Calculated properties

At the DFT-PBEsol level, Ga2PAs (Cm) (-3% biaxial strain in the (100) plane, other dimensions held) shows a conduction-band effective mass of 0.35 m_e.
At the DFT-PBEsol level, NaOH (R3m) (+2.25% shear strain between [0001] and [11-20]) shows a mean NN distance of 1.384 Å, a distance from sodium to the closest atom in its first coordination shell of 2.206 Å and a longest Na bond length in the first coordination shell of 2.382 Å.
At the DFT-PBE level, CSi₉ (R3m, no. 160) shows a formation enthalpy of 0.19 eV atom⁻¹.
At the PET-OMat-S+D3(BJ) (machine-learned potential) level, Sn₄S₇Se (Cm, no. 8) (under uniaxial strain of +2% in the [001] direction) shows an average volume per atom of 23.2 Å³ per atom.
According to rigid-ion Morse (force field), CaZnO₂ (P4̄m2, no. 115) ((001)-plane biaxial strain: +1.5%) (remark: doubtful: it relaxed to a cell whose proportions differ from the given one's by over 8%) has a lowest ω_opt(Γ) (< 0 if imaginary) of 154.7 cm-1.
At the DFT-PBE level, L12 Pt₃In ((111) in-plane biaxial strain of +1.6%, no out-of-plane cell relaxation) shows a DOS at the Fermi level of 0.899 states/eV per atom, a mean Fermi speed of 3.603 10⁵ m/s, a strain energy of 11.71 meV/atom and an avg. in-plane stress (+ = tension) of 6.552 GPa.
At the PBE+U level, Cs2MnW3O12 (R-3m) shows a net magnetic moment μ of 0.17 μB/atom.
According to LAK, AuInSn₃ (Cc, no. 9) (under uniaxial strain of -1% in the [001] direction) has a density of states within about 0.2 eV of the Fermi energy of 0.364 states/eV per atom.
At the PET-OMAD-S (machine-learned potential) level, SnSb (P4/mmm, no. 123) (under uniaxial strain of -0.75% in the [110] direction) shows a lowest ω_opt(Γ) (< 0 if imaginary) of 29.52 cm-1.
At the DFT-r2SCAN level, CrSi2-type TaGe₂ ((101̄0)-plane biaxial strain: -1.5%) shows a lattice parameter c of 6.641 Å, a volumetric mass density of 11.51 g/cm^3, a mean NN distance of 2.626 Å, a distance from tantalum to the closest atom in its first coordination shell of 2.639 Å, a longest Ta bond length in the first coordination shell of 2.928 Å and a (101̄0) out-of-plane strain of 0.806 %. Measurements on unstrained TaGe2 (CrSi2 type, P6222) find c = 6.737 Å and a density of 11.392 g/cm³ (X-ray density).
According to DFT (LDA), Si₅Ge₃Sn₂ (R3m, no. 160) (under uniaxial strain of -2.4% in the [0001] direction) has a density of states within about 0.2 eV of the Fermi energy of 0.040 states/eV per atom, a strain energy of 6.267 meV/atom and a σ_uniaxial (tensile > 0) of -3.645 GPa.
According to DFT-PBEsol, CuO (P4₂/mmc, no. 131) has a formation enthalpy of -0.61 eV atom⁻¹. In the lab, CuO (monoclinic, C2/c) shows a formation enthalpy of -155.2 kJ/mol (298 K).
At the DFT-r2SCAN level, ZrVN₂ (P3̄m1, no. 164) ((0001)-plane biaxial strain: -4.5%) shows a density of states within about 0.2 eV of the Fermi energy of 0.528 states/eV per atom and a mean Fermi speed of 3.940 10⁵ m/s.
At the DFT-r2SCAN level, ZrTi₃Si₄ (P2₁/m, no. 11) (under uniaxial strain of +2.25% in the [010] direction) shows an a of 6.587 Å, a lattice constant b of 3.759 Å, a lattice parameter c of 10.14 Å, a volumetric mass density of 4.592 g/cm^3, a mean NN distance of 2.520 Å and a distance from zirconium to the closest atom in its first coordination shell of 2.647 Å.
At the DFT (LDA) level, SiO₂ (P6₂22, no. 180) shows a lowest ω_opt(Γ) (< 0 if imaginary) of -84.89 cm-1.
At the PET-OMat-S (machine-learned potential) level, Pt₃S₄ (Fd3̄m, no. 227) shows an average volume per atom of 18.2 Å³ per atom.
At the rev-vdW-DF2 level, TlScSe₂ (R3̄m, no. 166) (remark: doubtful) shows a conduction-band effective mass of 0.83 m_e.
According to DFT (LDA), C14 ScFe₂ (P6₃/mmc, no. 194) ((0001)-plane biaxial strain: +1%) has a net magnetic moment μ of 0.71 μB/atom. In experiments on unstrained ScFe2 (P63/mmc), the net moment is 0.967 μB/atom (at 4.2 K, by magnetometry).
According to DFT-PBEsol, Ti₂SnSiO₈ (Pmmm, no. 47) (remark: doubtful) has an average electronic part of the relative permittivity of 5.766 and a polarization-averaged long-wavelength refractive index of 2.401.
According to DFT-PBEsol, ZrNbC₂ (Pmmn, no. 59) has a density of states within about 0.2 eV of the Fermi energy of 0.317 states/eV per atom.
At the r²SCAN+SOC level, BiSbO4 (Cmmm) (+0.8% biaxial strain in the (001) plane) shows a computed energy gap of 1.16 eV.
At the DFT-PBEsol level, Mg₂PdZn (P4/mmm, no. 123) (under uniaxial strain of +1% in the [001] direction) (remark: without LO-TO splitting) shows a top zone-centre optical mode of 292 cm-1.
According to DFT-PBE, In₂AlN₃ (P3̄m1, no. 164) (at a pressure of 2 GPa) has an a of 3.167 Å, a lattice parameter c of 7.850 Å, a volumetric mass density of 7.271 g/cm^3, a mean NN distance of 2.214 Å, a distance from aluminum to the closest atom in its first coordination shell of 2.133 Å and a longest Al bond length in the first coordination shell of 2.133 Å.
According to PET-OMat-S (machine-learned potential), InGaPAs (P3m1) (-1% uniaxial strain along [0001]) has a strain energy of 0.866 meV/atom and a σ_uniaxial (tensile > 0) of -1.142 GPa.
At the DFT-PBE level, 2H-AgGaO₂ shows an a of 3.039 Å, a lattice parameter c of 12.52 Å, a volumetric mass density of 6.951 g/cm^3, a mean NN distance of 2.049 Å, a distance from silver to the closest atom in its first coordination shell of 2.116 Å and a longest Ag bond length in the first coordination shell of 2.116 Å.
At the DFT-PBE level, BaSrHfPbO₆ (F4̄3m, no. 216) (lattice fixed to that of BaSrHfTiO₆) shows a computed minimum direct energy gap of 3.874 eV.
At the DFT (LDA) level, InBNAs (P3m1, no. 156) shows a formation enthalpy of -0.20 eV atom⁻¹.
According to DFT-PBE, PdNiGeSi (Pm) has a distance from germanium to the closest atom in its first coordination shell of 2.430 Å and a longest Ge bond length in the first coordination shell of 2.833 Å.
According to PBE+D3(BJ), W₂SeTe₃ (P3m1, no. 156) has an arithmetic mean of the Voigt and Reuss shear moduli of 43.15 GPa, a modulus of elasticity (Hill average) of 101.2 GPa, a C11 of 157.6 GPa, a C12 of 25.94 GPa and a C13 of 15.14 GPa.
According to DFT-HSE06, GeBi2Se2Te2 (R3m) (remark: doubtful: the step to a band edge, which was taken from another method's bands, may not hold here) has a computed minimum direct energy gap of 0.280 eV.
At the PBE+D3(BJ) level, Ag (at a pressure of 3 GPa) shows a density of states within about 0.2 eV of the Fermi energy of 0.259 states/eV per atom, a mean Fermi speed of 14.32 10⁵ m/s, a direction-averaged Drude plasma frequency of 9.306 eV and a ρ0λ averaged over transport directions of 8.256 10⁻¹⁶ Ω m². Measurements on Ag (Fm-3m) at ambient pressure find a plasma energy of 9.2 eV (optical constants).
At the WC level, Bi₂AlFeO₆ (Cm, no. 8) (lattice fixed to that of Bi₂RuFeO₆) (remark: doubtful) shows a density of states within about 0.2 eV of the Fermi energy of 0.180 states/eV per atom and a spin polarisation near the Fermi level of -62.72 %.